NbFeCo4 (F-43m) by PBEsol -> net spin moment 1.1 μ_B/atom
Hf4ZrTiN2 (Cmmm), 2/2 superlattice by r2SCAN -> enthalpy of formation -1.0 eV atom⁻¹
UNiP2 (P4/nmm) by AM05 -> average DOS within approximately ±0.4 eV of the Fermi level 1.437 states/eV per atom, spin polarization near the Fermi level 45.23 %, largest on-site spin moment 1.077 μB
Hf4C2TeSe (R3m), 2/2 superlattice by r2SCAN -> enthalpy of formation -1.1 eV atom⁻¹
Ba2SrMgSe2S2 (P2/m), 2/2 superlattice by MACE-MPA-0 (machine-learned potential) -> enthalpy of formation -1.8 eV atom⁻¹
La2Rh4Si4ON (P4/nmm), 2 + 2 superlattice by r2SCAN -> average DOS within approximately ±0.4 eV of the Fermi level 0.366 states/eV per atom
MnPtS4 (C2/m) by rev-vdW-DF2 -> volume per atom 18 A^3/atom
CdHgC2N4 (R-3m), 2 + 2 superlattice by LDA (remark: doubtful) -> reciprocal of the direction-averaged inverse hole effective mass 1.043 m_e
B1 CaO by G0W0+BSE -> lowest direct exciton binding energy 0.476 eV, lowest dipole-allowed exciton energy 5.984 eV, BSE refractive index at 589 nm 1.944; vs experiment: refractive index 1.837 (at 600 nm)
Ba2Sr2AgAuO4F2 (Cm), 2/2 superlattice by PBEsol -> electron band mass 0.85 m_e
SrFeCoP2 (I-4m2) by HSE06 -> volume per atom 16 A^3/atom
NaCuMnTeSe (P3m1), 3/3 superlattice by HSE06 -> net spin moment 1.0 μ_B/atom
VCr2 (Fd-3m) by LDA -> enthalpy of formation 0.1 eV atom⁻¹
Hg2SeS (P-4m2), 1/1 superlattice by LDA -> bulk elastic modulus 62 GPa
Hf4Os2Al3In3 (P-6m2), 1 + 1 superlattice by HSE06 -> enthalpy of formation -0.3 eV atom⁻¹
Cr2Ru2Fe2InGa (P-4m2), 1/1 superlattice by N12 -> volume per atom 13 A^3/atom
SrPt3C (P4mm) by revTPSS (remark: doubtful: it includes the strain energy of another functional's geometry) -> enthalpy of formation -0.1 eV atom⁻¹
Y2Cr2In (Cmmm) by r2SCAN -> enthalpy of formation 0.2 eV atom⁻¹
ZnSiAsP (I212121), 1 + 1 superlattice by HSE06 -> calculated bandgap 1.9 eV
PtIn2 (Fm-3m) by RPA@r2SCAN -> enthalpy of formation -0.5 eV atom⁻¹
BaSb2 (P21/m) by r2SCAN -> calculated bandgap 0.0 eV
CoSnPb (P4/nbm), 2/2 superlattice by SevenNet-0 (machine-learned potential) -> G_VRH 20.75 GPa, Young's modulus (Voigt–Reuss–Hill average) 57.21 GPa, Poisson's ratio ν_H in the Hill approximation 0.379, longitudinal wave speed c_L in a polycrystal 3.169 km s⁻¹, v_t (polycrystal) 1.401 km s⁻¹, elastic-constant Debye temperature T_D 173.0 K
GdVO4 (I41/amd) by HSE06 -> net spin moment 1.2 μ_B/atom
HfZrTi2Ge8 (Pmm2), 1/1 superlattice by PBEsol -> average DOS within approximately ±0.4 eV of the Fermi level 0.347 states/eV per atom